First-principles data

1. ordered Zr0.5Ti0.5TeSe, atomically thin sheet: HSE03 (remark: doubtful: the step to a band edge, which was taken from another method's bands, may not hold here) work function 5.0 eV
2. (11-20)-oriented CoPtCu surface (P3m1), 5.3 Å thin film: PBEsol work function 4.8 eV
3. (110)-oriented L21 ScCu2In surface, 4.5 Å thin film: PBE work function 3.9 eV
4. (010)-oriented ScCoSi surface (Pnma), 4.0 Å thin film: PBE work function 3.0 eV
5. Hf2PbSi (Pmn21), (100) surface, 7.9 Å film: r²SCAN+rVV10 work function 3.9 eV
6. (110)-oriented CdSnS2 surface (P4/mmm), 11.1 Å thin film: PBE+D3(BJ) work function 4.2 eV
7. (10-10)-oriented Co2PtSi6 surface (P-3m1), 9.9 Å thin film: r2SCAN work function 5.0 eV
8. V2TaNbAs4Br4, sheet: optB86b-vdW (remark: doubtful) work function 4.1 eV
9. (0001)-oriented C40 WSi2 surface, 11.1 Å thin film: PBE work function 4.3 eV [experimental value: WSi2 (I4/mmm): work function = 4.7 eV (300 K)]
10. (110)-oriented β-NiAl surface, 4.0 Å thin film: AM05 work function 4.6 eV [experimental value: work function = 4.8 eV (single crystal, (110) face)]
11. (010)-oriented ordered Ta0.5Nb0.5C surface (R-3m), 7.9 Å thin film: PBEsol work function 4.0 eV
12. CoPtSi2, (010) film, about 12 Å thick (on the ordered crystal's own axes), with Ir for the outermost Pt: vdW-DF-cx work function 5.0 eV
13. (001)-oriented IrPtSi2 surface (P2_1/m), 6.1 Å thin film: PBE work function 4.4 eV
14. (110)-oriented Ni2Cu3Al5 surface (P4/mmm), 4.2 Å thin film: PBE work function 4.6 eV
15. Cu2Al3, (0001) slab, t ≈ 10 Å, outermost Al atoms replaced with Ta: PBEsol work function 3.8 eV
16. MgAl2Si2, (11-20) slab, ~8 Å thick, indexed on the ordered crystal's axes, outermost Al replaced by Tl: PBEsol (remark: doubtful) work function 4.0 eV
17. WMoSi4 (C2/m), (100) surface, 11.8 Å film: PBE work function 4.5 eV
18. (10-10)-oriented C14 HfAl2 surface (P6_3/mmc), 4.5 Å thin film: PBEsol work function 3.9 eV
19. ordered PtGe0.5Si0.5, (100) slab, approximately 7 Å in thickness, {110}-oriented in the parent tetragonal frame, tin in place of the outermost germanium: PBEsol+SOC work function 4.3 eV
20. (110)-oriented TiNbGe4 surface (F222), 6.5 Å thin film: r2SCAN work function 4.5 eV
21. PbSnSe3, atomically thin sheet: rev-vdW-DF2 (remark: doubtful) work function 6.0 eV
22. C, atomically thin sheet, biaxially strained in-plane by +1.5%: PBEsol (remark: doubtful) work function 4.4 eV
23. ordered MoSe0.5Te1.5 (Pm), atomically thin sheet, 1 ML: PBE+D3(BJ) (remark: doubtful) work function 4.8 eV
24. (10-10)-oriented RuNiSi surface (P-62m), 17.3 Å thin film: PBEsol work function 5.1 eV